Benchmark for Ti5Ga4 (P63/mcm)

### Lattice constant c
| source | value | notes |
|---|---|---|
| DFT (r2SCAN) | 5.396 Å | calculated |
| DFT-PBEsol | 5.331 Å | calculated |
| expt. | 5.452 Å | Ti5Ga4 type |

### Lattice constant a
| source | value | notes |
|---|---|---|
| DFT (r2SCAN) | 7.823 Å | calculated |
| DFT-PBEsol | 7.778 Å | calculated |
| expt. | 7.861 Å | Ti5Ga4 type |

### Volume
| source | value | notes |
|---|---|---|
| DFT (r2SCAN) | 16 Å³/atom | calculated |
| DFT-PBEsol | 15.54 Å³/atom | calculated |
| PET-MAD-S 1.6 (machine-learned potential) | 15.86 Å³/atom | calculated |
| MACE-MPA-0 (machine-learned potential) | 16.07 Å³/atom | calculated |
| DFT-PBE | 16.17 Å³/atom | calculated |
| expt. | 16.21 Å³/atom | diffraction |